| Formula | Symmetry | System | Theory | V/N [Å3/atom] | observed |
|---|---|---|---|---|---|
| Cu$_{6}$IrRh | P$\bar{6}$m2 | 4 GPa | DFT (PBEsol) | 11.9 | - |
| antifluorite dilithium telluride | Fm$\bar{3}$m | 1 GPa | DFT (PBEsol) | 21.4 | Li2Te (Fm-3m) at ambient pressure: volume = 22.93 Å³/atom (diffraction) |
| N$_{2}$TaV | Pmm2 | -2% uniaxial deformation along [100] | DFT (PBE) | 9.7 | - |
| Pb4SSe2Te | Pmm2 | at 3 GPa | PET-OMat-S (machine-learned potential) | 29.0 | - |
| HfMoS$_{4}$ | P2/m | - | PBE+D3(BJ) | 18.7 | - |
| cubic germanium(II) telluride | Fm$\bar{3}$m | - | DFT (r2SCAN) | 26.6 | volume = 27.16 Å³/atom (diffraction) |
| Si$_{3}$Ta$_{2}$Zr$_{3}$ | P6$_{3}$/mcm | - | revTPSS | 17.5 | - |
| ordered Ga$_{0.5}$Al$_{0.5}$As$_{0.5}$Sb$_{0.5}$ | R3m | -1% uniaxial deformation along [0001] | PET-OMat-S (machine-learned potential) | 26.5 | - |